{"formula": "RhMg2Si", "sg": "P63/mmc, No. 194", "xc": "r²SCAN", "volume [Å³ per atom]": 17}
{"formula": "RbLiO2", "sg": "C2/m", "xc": "r²SCAN's harmonic phonons", "zero-point shift of the gap at a fixed lattice, with r2SCAN's phonons [meV]": -893, "shift of the gap at 300 K at a fixed lattice, with r2SCAN's phonons [meV]": -1127}
{"formula": "Al2CS", "sg": "P-4m2", "case": "(001) surface", "xc": "r²SCAN", "surface energy [J/m²]": 1.3}
{"formula": "PbGeO4", "sg": "I41/a, No. 88", "xc": "r²SCAN+rVV10", "density [g/cm³]": 8.52, "energy above competing phases [meV/atom]": 74, "cohesive energy [eV/atom]": 4.50}
{"formula": "Bi8Co7Zr8", "sg": "Pm, No. 6", "case": "neutral zirconium vacancy", "xc": "r²SCAN", "change of the net moment by a vacancy [μB]": 0.00}
{"formula": "Al2Fe7Si4", "sg": "P6/mmm, No. 191", "xc": "r²SCAN", "volume [Å³ per atom]": 12}
{"formula": "WBa2O2N2", "sg": "P21/c, No. 14", "xc": "r²SCAN", "volume [Å³ per atom]": 19}
{"formula": "BiTaTi2", "sg": "P4/nmm, No. 129", "xc": "r²SCAN+rVV10", "magnetic moment [μB per atom]": 0.0}
{"formula": "Ni", "sg": "Fm-3m", "xc": "r²SCAN", "volume [Å³ per atom]": 11, "experimental value": "volume = 10.94 Å³/atom (293 K, diffraction)"}
{"formula": "AlTlO2", "sg": "R32, No. 155", "xc": "r²SCAN", "electronic permittivity by r2SCAN": 4.91}
{"formula": "Ti9S10", "sg": "Cm, No. 8", "xc": "r²SCAN", "formation energy [eV per atom]": -1.6}
{"formula": "CoNi2H", "sg": "P-3m1", "xc": "r²SCAN", "bulk modulus [GPa]": 217}